Task: estimate the HSE06 result for rhombohedral RbK₂Cu₃Bi₂ intermetallic [R3̄m, no. 166].
Answer: theoretical band gap 1.7 eV

Q: What does HSE06 give for Mg3SSe2 [P3m1]?
A: The theoretical band gap is 3.7 eV.

Task: estimate the r2SCAN result for monoclinic CuGeF₄ [C2/c, no. 15] (9 GPa).
Answer: theoretical band gap 0.7 eV

Experimentally, unstrained HfN (Fm-3m) has a band gap of 0 eV (a metal, no gap).
Q: What does PBEsol give for HfN [P63/mmc] (-2.25% uniaxial strain along [0001], other dimensions held)?
A: The theoretical band gap is 0.0 eV.

Measurements on CdGeAs2 (I-42d) find a band gap of 0.57 eV.
Q: What does HSE06 give for tetragonal cadmium germanium arsenide [P4̄m2, no. 115]?
A: The theoretical band gap is 0.0 eV.

Task: estimate the HSE06 result for rhombohedral HgIn₄As₄Se [R3m, no. 160] (+0.75% [0001]/[11̄00] shear strain).
Answer: theoretical band gap 0.3 eV

Q: What does HSE06 give for monoclinic Ag₃Cu₅ intermetallic [P2/m, no. 10] ((001) plane strained biaxially by -1.5%)?
A: The theoretical band gap is 0.0 eV.

Task: estimate the r2SCAN+rVV10 result for Yb2O2S [P-3m1] (at 6 GPa) (remark: 4f levels left out).
Answer: theoretical band gap 3.6 eV

Task: estimate the HSE06 result for tetragonal In₂Sc₃Ga₂As₇ (indium scandium gallium arsenide) [I4mm, no. 107].
Answer: theoretical band gap 0.0 eV

Q: What does DD-RSH-CAM give for Cs2Na2HgSb2 [R-3m]?
A: The theoretical band gap is 1.7 eV.

Q: What does MS-PBEl give for ScNbMnFe [P42/mmc] (+4.5% biaxial strain in the (001) plane)?
A: The theoretical band gap is 0.0 eV.

Q: What does rev-vdW-DF2 give for trigonal Mg₂In₂S₃Te₂ [P3̄m1, no. 164]?
A: The theoretical band gap is 1.0 eV.

Task: estimate the HSE06 result for La2Pd2Sn [P4/mbm] (on the lattice of U2Pd2Sn).
Answer: theoretical band gap 0.0 eV

In the lab, N2 (Pa-3) shows an optical gap of 8.5 eV (film, 6 K, VUV absorption).
Q: What does evGW0@r2SCAN give for rhombohedral nitrogen [R3̄c, no. 167]?
A: The theoretical band gap is 14.2 eV.

Task: estimate the TPSS result for Rh7Al [Fm-3m] (-1.5% biaxial strain in the (001) plane).
Answer: theoretical band gap 0.0 eV

Task: estimate the PBEsol result for HfTi2Zn2Al2 [P2/m].
Answer: theoretical band gap 0.0 eV